Computed values

compound  space group  system  theory  remark  result  lab value
LaCoGa3  I4mm, #107  -  DFT-HSE06  doubtful: it includes the strain energy of another functional's geometry  ΔEf -0.40 eV per atom  -
Pb2SrS3  Immm, #71  -  DFT-HSE06  -  softest optical mode frequency at q = 0 (negative if unstable) 27.14 1/cm  -
LiYPdGe  F-43m, #216  -  DFT-PBEsol  -  calculated VBM–CBM gap 0.52 eV  -
YNiAuZn  R3m, #160  on the lattice of YNiCuZn  MS2  -  calculated VBM–CBM gap 0.00 eV  -
CrFeCoSi  F-43m, #216  -  DFT-PBEsol  -  magnetization M 0.62 μ_B/atom  CrFeCoSi (alloy, Fm-3m): saturation moment per atom = 0.705 μB (saturation magnetization)
SrC2  C2/m, #12  -  DFT-HSE06  -  volumetric mass density 3.195 g/cc; average nearest-neighbor distance 1.749 Å; a-axis lattice constant 7.621 Å; lattice parameter b 4.096 Å; length of lattice vector c 7.804 Å; conventional unit-cell parameter β 107.7 degrees  SrC2 (I4/mmm): density = 3.19 g/cm³ (pycnometry)
In2Au2Sn  P-3m1  -  DFT-PBEsol  -  V/N 23.2 Å³/atom  -
BTaO4  I41/amd  -  DFT-PBEsol  without LO-TO splitting  highest optical phonon frequency at Γ 987 1/cm  -
TiFeNiAl  F-43m, #216  -  r²SCAN+rVV10  doubtful: it includes the strain energy of another functional's geometry  ΔEf -0.49 eV per atom  -
PSF3  Pmn21  at 1 GPa  PET-MAD-S 1.6+D3(BJ) (machine-learned potential)  without LO-TO splitting  highest optical phonon frequency at Γ 947 1/cm  -
MgCdS2  P4/mmm  -  DFT-HSE06  without LO-TO splitting  highest optical phonon frequency at Γ 275 1/cm  -
CsN3  R-3m, #166  -  TPSS  doubtful  hole eff. mass (directional harmonic avg.) 2.742 m_e  -
CrPt2Pd  P4/mmm, #123  -  MACE-MPA-0 (machine-learned potential)  without LO-TO splitting  highest optical phonon frequency at Γ 203 1/cm  -
In2Al2NP3  Pmm2, #25  -1.5% uniaxial strain along [010]  GFN1-xTB (tight binding)  -  V/N 21.0 Å³/atom  -
Ti2AgPdGa2  P-6m2, #187  at 12 GPa  N12  -  V/N 14.3 Å³/atom  -
La2Y3LiS8  P1, #1  -  MACE-MPA-0 (machine-learned potential)  -  Debye temperature from elastic constants 296.6 K  -